crystal & symmetry & case & experiment & theory & remark & result \\
\hline
Mg32WPt16Sn15 & Fmm2 & - & - & r2SCAN & - & average volume per atom 19.4 Å³ per atom \\
Fe$_4$CoSiB$_2$(112) surface & I4/mcm & - & - & r2SCAN & - & surface formation energy 2.24 J/m² \\
β′-TiCu$_4$ & - & - & TiCu4 (Pnma): formation enthalpy = -27.65 kJ/mol (calorimetry) & r2SCAN & - & formation energy -0.08 eV per atom \\
GdOs$_2$Al$_2$B & P4/mmm & - & - & r2SCAN & - & modulus of elasticity in shear 107 GPa; elastic modulus 265 GPa \\
SrAu$_2$O$_4$ & I4$_1$/a & - & - & r2SCAN+rVV10 & - & bulk modulus 115 GPa \\
La$_8$Ge$_3$SbTe$_4$ & R-3m & - & - & r2SCAN+rVV10 & - & average volume per atom 33.0 Å³ per atom \\
SrCoGa$_4$ & Pmma & compare: mixture & - & LDA against the same mixture relaxed again & - & E(compound) − E(competing-phase mixture) in DFT-LDA 19 meV/atom \\
Cs$_3$Au$_2$Br$_{11}$ & P2$_1$/c & - & volume = 35.62 Å³/atom (diffraction) & r2SCAN+rVV10 & - & average volume per atom 34.6 Å³ per atom \\
Nb$_{10}$Ge$_7$ & P-31m & neutral vacancy on the Nb sublattice (V$_{Nb}$), Nb-rich & - & r2SCAN & - & E$_{form}$ 1.62 eV \\
Cs8Mg4(TeO4)(SeO4)7·24H2O & P1 & - & - & r2SCAN & - & formation energy -1.28 eV per atom \\
LaGd$_7$Ni$_8$O$_{16}$ & P-1 & - & - & HSE06 & - & crystal density 6.24 g/cc; E$_{hull}$ (compound itself excluded from the hull) 119 meV/atom \\
Hf4Zr3N8 & C2/m & - & - & LDA & - & modulus of elasticity in shear 181 GPa; elastic modulus 440 GPa \\
Ag2CuAsO4 & P1 & interstitial H & - & the study of a defect in HSE06 (with r2SCAN's lattice and size correction) & - & E$_f$(H_i⁺, E$_F$ = E$_{VBM}$) from HSE06 referenced to H$_2$(g) -0.02 eV \\
Sb$_2$AsSe$_2$ & C2/m & neutral vacancy on the Se sublattice (V$_{Se}$) & - & r2SCAN & - & change in total cell magnetization due to one vacancy 0.00 Bohr magnetons \\
Co$_4$Ga$_{13}$ & C2/m & - & - & RPBE & +0.27 eV on another face & RPBE ΔE$_{ads}$(*N) 0.54 eV \\
LiCaN & Pnma & - & - & r2SCAN & - & average volume per atom 14.1 Å³ per atom \\
Cu$_2$BeSnS$_4$(102) surface & I-4 & - & - & r2SCAN & - & semilocal ionization energy 5.59 eV; electron affinity (semilocal DFT) 4.60 eV \\
Na$_6$Ge$_2$Se$_7$ & C2/c & - & volume = 26.40 Å³/atom (293 K, diffraction) & r2SCAN+rVV10 & - & average volume per atom 25.8 Å³ per atom \\
Fe5Ni3 & P4/mmm & elements: metals & - & r2SCAN & - & ΔE for the lowest-energy site swap of two unlike atoms -0.23 eV \\
GdCrB$_4$ & Pbam & - & - & r2SCAN & - & crystal density 6.98 g/cc; E$_{hull}$ (compound itself excluded from the hull) -90 meV/atom; cohesive energy (E$_{coh}$) 6.03 eV per atom; N(E$_F$) 0.05 per eV per atom \\
SrDyCuSe3 & Pnma & - & - & r2SCAN & - & formation energy -1.80 eV per atom \\
ZnO & - & Xe interstitial (Xe$_{i}$) & - & the study of a defect in DD-RSH-CAM (with r2SCAN's lattice and size correction) & - & donor level below the CBM (DD-RSH-CAM) 0.94 eV; DD-RSH-CAM depth of the defect's deepest level from the nearer band edge 1.86 eV \\
HfTi$_4$N$_6$(10-1) surface & C2/m & - & - & r2SCAN & - & surface formation energy 1.16 J/m² \\
La2Ti2O7 & Cmc21 & - & - & r2SCAN (on a learned potential's structures, which DFT didn't relax again where its forces were small, with any size correction from that potential's own relaxations) & - & diffusion barrier of interstitial copper along the most favourable path 0.464 eV \\